Computed values

At the r²SCAN level, Ag₂AlBO₄ [I-4] shows a ρ of 6.07 g/cm^3, an energy relative to the most stable decomposition products of 71 meV atom⁻¹ and an E_coh of 5.22 eV atom⁻¹.

According to r²SCAN, a (21-30)-oriented TmPt₂B surface [P6₂22] has a surface formation energy of 1.89 J m⁻².

At the r²SCAN level, Cr2B3 [Cmcm] shows a ρ of 5.63 g/cm^3, an energy relative to the most stable decomposition products of 11 meV atom⁻¹, an E_coh of 5.48 eV atom⁻¹ and a DOS at the Fermi level of 0.45 per eV per atom. As measured, Cr2B3 (Cmcm) has a density of 5.6 g/cm³ (orthorhombic).

At the r2SCAN+rVV10 level, AgVP₂S₆ [P1] shows a mean atomic volume of 20.3 Å³ per atom. Measurements on AgVP2S6 (P2/c) find a volume of 20.47 Å³/atom (diffraction).